Compound; Symmetry; Functional; V/N [Å^3/atom]; experimental value
Zn2KAs2; I4/mmm, tetragonal; r2SCAN+rVV10; 22.6; -
NbLu2O5F; P2/c, monoclinic; HSE06 hybrid DFT; 12.4; -
Ge2As2Te5; P-3m1, trigonal; r2SCAN+D4; 28.4; -
IrBO3; R-3c; r2SCAN+U; 9.2; -
CsTiF4; P4/mmm; GGA-PBEsol; 17.3; CsTiF4 (P4/nmm): volume = 16.91 Å³/atom (diffraction)
NaFe2O3; C2/m; r2SCAN+U; 10.4; NaFe2O3 (P-3m1): volume = 10.42 Å³/atom (diffraction)
AlGaO3; R3c, rhombohedral; r2SCAN meta-GGA; 9.0; -
Pb3Cs5F15; P63mc, hexagonal; r2SCAN+rVV10; 20.4; -
Fe5Ba2O10; R-3m, rhombohedral; r2SCAN meta-GGA; 13.0; -
MnLaSiN3; Cm, monoclinic; r2SCAN meta-GGA; 13.2; -
VAgRb2S4; Fddd, orthorhombic; r2SCAN meta-GGA; 28.6; volume = 28.16 Å³/atom (diffraction)
Zr4TcB2As; Amm2; r2SCAN meta-GGA; 15.8; -
TiCoH4; Cmcm; r2SCAN meta-GGA; 6.5; -
rhombohedral potassium metaniobate; R3m, rhombohedral; r2SCAN+rVV10; 12.9; KNbO3 (P4mm): volume = 12.98 Å³/atom (diffraction)
BaCoC2O6; R-3, rhombohedral; r2SCAN meta-GGA; 12.3; -
beta-Fe2O5P; I41/amd, tetragonal; r2SCAN meta-GGA; 11.2; volume = 11.08 Å³/atom (293 K, diffraction)